DFT results

Task: estimate the DFT (PBEsol) result for LiInS2 (Pna21).
Answer: lattice constant a 6.895 Å, lattice constant b 8.048 Å and lattice constant c 6.479 Å
When it is measured, a = 6.874, b = 8.033, c = 6.462 Å (orthorhombic wurtzite-type (beta-NaFeO2 type), Pna21 setting, X-ray diffraction, on the paper's own axes).

Q: What does DFT (PBEsol) give for monoclinic Sb5O7I (#14) (remark: it relaxed far from the starting structure)?
A: The lattice constant a is 6.728 Å, the lattice constant b is 12.604 Å and the cell angle β is 121.26 degrees.

Task: estimate the AM05 result for β-CdTeO3.
Answer: lattice constant a 7.473 Å, lattice constant b 14.457 Å and lattice constant c 11.099 Å
In experiments on it, a = 7.458, b = 14.522, c = 11.046 Å (293 K, diffraction, on the paper's own axes).

Task: estimate the MS2 result for B6P (R-3m).
Answer: lattice constant a 5.959 Å and lattice constant c 11.793 Å
As measured, it has a = 5.992, c = 11.861 Å (rhombohedral, ceramic, hexagonal setting, powder X-ray diffraction).

Q: What does rVV10 give for monoclinic ZrS3 (#11)?
A: The lattice constant a is 5.187 Å, the lattice constant b is 3.674 Å, the lattice constant c is 9.044 Å and the cell angle β is 96.86 degrees.
In experiments on it, a = 5.12, b = 3.62, c = 8.98 Å (powder X-ray diffraction, on the paper's own axes).

Q: What does OFR2 give for marcasite-type OsP2?
A: The lattice constant a is 5.098 Å, the lattice constant b is 5.901 Å and the lattice constant c is 2.933 Å.
As measured, OsP2 (Pnnm) has a = 5.084, b = 5.874, c = 2.904 Å (single crystal, 120 K, single-crystal X-ray diffraction, on the paper's own axes).

Q: What does PBE0 give for double perovskite Sr2YNbO6?
A: The lattice constant a is 5.790 Å, the lattice constant b is 5.873 Å, the lattice constant c is 10.043 Å and the cell angle β is 125.01 degrees.

Task: estimate the r2SCANh result for tetragonal La3Si2 (#127).
Answer: lattice constant a 7.967 Å and lattice constant c 4.478 Å
Experimentally, it has a = 7.87, c = 4.5 Å.